C2 Cu1 Li1 V4 [#187] / HISS / density of states within about 0.2 eV of the Fermi energy: 0.564 states/eV per atom
Br1 Cl3 Sn2 [#63] / LDA (remark: doubtful: it includes the strain energy of another functional's geometry) / ΔE_f: -1.03 eV per atom
Bi2 Na3 Sb1 Te6 [#12] / AM05 (remark: doubtful: it includes the strain energy of another functional's geometry) / ΔE_f: -0.49 eV per atom
beta-BaZrP2O8 / HSE06 / computed E_gap: 5.75 eV
GaNbF6 [Fm-3m] / HSE06 / frequency of the lowest Γ-point optical mode (negative values denote imaginary frequencies): 17.95 cm-1
CaPtN [P42/mmc], +4.5% biaxial strain in the (110) plane, other dimensions held / r2SCAN / mean NN distance: 2.179 Å / shortest N–neighbor distance in the first coordination shell: 1.933 Å / distance from N to its farthest first-shell neighbor: 1.933 Å
Al3 Ga1 O8 Zn2 [#166], biaxial ε_∥ = -1.2%, (0001) plane / r2SCAN / out-of-plane strain ε_⊥ for the (0001) orientation: 0.690 %
Ag2 Ca1 Ge1 [#166] / r²SCAN-L / ΔE_f: -0.17 eV per atom
CsScTe2 [C2/c] / PET-OMAD-S (machine-learned potential) / cell volume per atom: 43.4 Å3/atom
Ge5S2SeTe2 [C2/m] / SOGGA (remark: doubtful: it includes the strain energy of another functional's geometry) / ΔE_f: -0.15 eV per atom
stannite Cu2HgSnS4, -2.4% uniaxial strain parallel to [100] / r2SCAN (remark: without LO-TO splitting) / highest phonon wavenumber at q = 0 (without LO–TO splitting): 345 cm-1
Ca1 Sc1 Zn4 [#216], at the lattice parameters of CaYZn4 / HSE06 / computed E_gap: 0.00 eV
CrGeF6 [R-3] / PBEsol / Debye temperature (elastic): 285.8 K
Cu2 In2 Sr1 [#139], at the lattice parameters of SrIr2In2 / r²SCAN+rVV10 / computed E_gap: 0.00 eV
Cd1 S5 Zn4 [#160], [0001], [11-20] shear strain component = +1.8% / PET-OMat-S (machine-learned potential) / strain energy E_s: 0.542 meV per atom / σ_shear: 0.455 GPa
Ga1 Mg1 Ru1 [#47] / LDA (remark: without LO-TO splitting) / highest phonon wavenumber at q = 0 (without LO–TO splitting): 337 cm-1
PrInSe2 [Amm2] / r2SCAN / magnetization M: 0.55 μB/atom
C4 Hf1 Mo1 Si2 [#156], biaxial ε_∥ = -2%, (0001) plane / HSE06 / computed E_gap: 0.00 eV
B1 Cl1 N2 Sr2 [#166] / M05 / computed minimum direct energy gap: 5.311 eV
Nb1 Pb1 Rh1 [#216], at the lattice parameters of NbRhSn / LMBJ / computed minimum direct energy gap: 1.014 eV
Ba1 O9 Sr2 Zr3 [#123] / r2SCAN / effective mass of electrons: 0.52 m0
zinc-blende InP [F-43m], +2% biaxial strain in the (110) plane / Vashishta (force field) / cell volume per atom: 25.9 Å3/atom; vs experiment: unstrained InP (F-43m): volume = 25.27 Å³/atom (diffraction)
Cu1 Ni1 Pb2 [#164] / HSE06 / bulk modulus: 79 GPa
Cl2 I1 Na1 [#15] / rMS-RPBEl / computed E_gap: 2.24 eV
Al3 In1 N4 [#160], under biaxial strain of +3.6% in the (0001) plane, other dimensions fixed / PBEsol / computed minimum direct energy gap: 1.254 eV
Na2AcYSe4 [P2/m] / HSE06 / computed E_gap: 2.92 eV
Cs2 I6 Po1 [#87], biaxial ε_∥ = +3%, (001) plane / HSEsol / computed E_gap: 2.22 eV
Ga1 Ni2 V1 [#123] / LDA / density of states within about 0.2 eV of the Fermi energy: 0.912 states/eV per atom / mean Fermi speed: 3.255 10⁵ m/s
Cd5 Se3 Te2 [#160], +1.5% uniaxial deformation along [0001], cell otherwise fixed / PBEsol / frequency of the lowest Γ-point optical mode (negative values denote imaginary frequencies): 21.56 cm-1
Gd1 Ge2 Li1 Pt1 [#119] / PBEsol / theoretical density: 9.574 g/cm3 / mean NN distance: 2.594 Å / lattice parameter along the a axis: 4.054 Å / c: 10.65 Å / average nearest-neighbor distance at the 8-coordinate Li site: 2.677 Å
CrAu3 [Pm-3m] / PBEsol / magnetization M: 1.14 μB/atom
Mg3CdS3Se [Cm] / DD-r²SCANH / computed E_gap: 4.31 eV